formula; symmetry; system; method; remark; result; measured
AgZn2GaSe4; I-42m, #121; -; DFT-r2SCAN; -; γ_(001) for the most stable termination 0.413 J/m²; -
CuPdAsSe2; P2_1/c, #14; -; r²SCANh; -; "computed E_g (direct) 0.18 eV; D_calc 6.12 g cm⁻³; E_compound − E_competing phases 119 meV per atom"; -
xenotime YPO4; I41/amd; (100) surface; DFT-r2SCAN; -; "electron affinity E_ea calculated with a semilocal XC functional 1.36 eV; IE (semilocal DFT) 7.96 eV"; -
Mn2VSbO6; P1, #1; -; r²SCAN+U; -; "D_calc 5.47 g cm⁻³; E_compound − E_competing phases 17 meV per atom"; -
Sr4TiSn5O16; Cm, #8; -; r²SCANh; -; ΔE_f -2.37 eV/atom; -
CuZn7Sn8As16; I-4, #82; (102) facet; DFT-r2SCAN; -; E_surf 0.77 J/m²; -
LaPd3Pt2; Cmmm, #65; -; DFT (LDA); -; bulk modulus B 187 GPa; -
stannite CuZn2GaSe4; I-42m, #121; -; a search for surface states (r²SCAN+rVV10); may differ on a face or cut of like energy; "computed energy depth to which empty surface states extend into the bandgap 0.00 eV; computed intrusion of filled surface bands into the bulk gap 0.00 eV; computed energy range of the band gap covered by surface states 0.00 eV"; -
Sc17Ru9Hg9; Cm, #8; -; MS2; -; volume 18.9 A^3/atom; -
trigonal LiNbO3; -; -; DFT-r2SCAN; -; volume 10.6 A^3/atom; volume 10.62 Å³/atom (293 K, diffraction)
LaGeSe3; P2_1/c, #14; -; r²SCAN+rVV10; -; ΔE_f -1.34 eV/atom; -
CoGa15Si16O48; P31m, #157; -; PBE0; the magnetic order is undecided; magnetization M 0.03 μB per atom; -
IrSbSe4; C2/m, #12; -; DFT-HSE06; -; computed VBM–CBM gap 0.00 eV; -
Si2Se; P2/c; -; DFT-HSE06; -; computed E_g (direct) 2.06 eV; -
MgAl2SiN4; I-42m, #121; -; DD-r²SCANH; -; E_g^dir − E_g (DD-r2SCANH) 0.20 eV; -
cubic double perovskite Ba2MgWO6; -; -; r²SCAN+U; -; ΔE_f -3.00 eV/atom; -